Crystal	Space group	System	Theory	Result	experimental value
nickel zirconium phosphide NiZrP2	P4/nmm, #129	-	PBE	lattice parameter along the a axis 3.612 Å; lattice parameter c 8.951 Å; crystallographic density D_x 6.024 g/cm3; average nearest-neighbour interatomic distance 2.464 Å	-
BiSb3Te6	-	sheet	PBEsol	lattice parameter along the a axis 4.250 Å; lattice parameter b 7.374 Å; average nearest-neighbour interatomic distance 3.001 Å; thickness between the outermost atoms 7.403 Å	-
WGe2SiO8	Cmm2, #35	-	PET-OMat-S (machine-learned potential)	lowest zone-centre optic mode frequency (negative when imaginary) 152.5 cm^-1	-
chromium chloride CrCl3	-	free-standing 2D crystal, constrained to the CrBr3 lattice	PBE	average nearest-neighbour interatomic distance 2.407 Å; thickness between the outermost atoms 2.588 Å; mean bond length between the Cl site and its 2 nearest neighbours 2.407 Å	-
rock-salt SiC	Fm-3m	+3% biaxial strain in the (001) plane, other dimensions held	PBEsol	average nearest-neighbour interatomic distance 2.018 Å; minimum first-shell coordination distance d_min of Si 2.018 Å; first-shell Si bond distance (max.) 2.079 Å	-
enargite (Cu3AsS4)	-	(001)-plane biaxial strain: -1.6%	PBEsol+D3(BJ)	atomic volume 17.1 Å^3/atom	unstrained Cu3AsS4 (Pmn21): volume 18.27 Å³/atom (diffraction)
GeSb2Te4	R-3m, #166	(10-10)-plane biaxial strain: +1%	PBEsol	(10-10) out-of-plane strain -1.194 %	-
β-quartz SiO2	-	-	PBEsol	total-energy difference E − E_Cmcm -2.80 meV per atom	-